rock-salt lithium hydride by GGA-PBE -> volume 8.0 Å³ per atom; vs experimental value: volume 8.16 Å³/atom (diffraction)
Zr2CSn MAX phase (P6_3/mmc) by GGA-PBE (remark: without LO-TO splitting) -> highest zone-center phonon 548 cm⁻¹
strontium cerate (P3m1), ε_biax = -1% in the (0001) plane by MACE-MPA-0 (machine-learned potential) -> volume 15.6 Å³ per atom
GeSi3O8 (Immm), strained +3% in shear between [010] and [001] by rigid-ion Morse (force field) -> energy relative to the unstrained cell 3.698 meV/atom, shear stress 4.577 GPa
barium orthostannate (Pnma) by vdW-DF-cx -> electron effective mass 0.40 electron masses
A15 Mo3Ir, ε_biax = +1.2% in the (001) plane by MACE-MPA-0 (machine-learned potential) -> energy relative to the unstrained cell 5.331 meV/atom, mean in-plane stress, positive in tension 4.507 GPa
Cs2LiGaI6 (P4/mmm) by MACE-MPA-0 (machine-learned potential) -> volume 43.9 Å³ per atom
LiPbN (P4_2/mmc), under 6 GPa by RPBE -> computed band gap 0.00 eV